1. benzene I (C<sub>6</sub>H<sub>6</sub>), under biaxial strain of +1.5% in the (010) plane: MN12-SX theoretical E<sub>g</sub> (direct) 5.377 eV [observed: unstrained C6H6 (Pbca): band gap 8.0 eV (upper end of the quoted range of measured gaps)]
2. monoclinic PdV<sub>5</sub> (C2/m, no. 12): DFT (PBEsol) (remark: without LO-TO splitting) highest-frequency Γ mode without LO–TO splitting 327 cm-1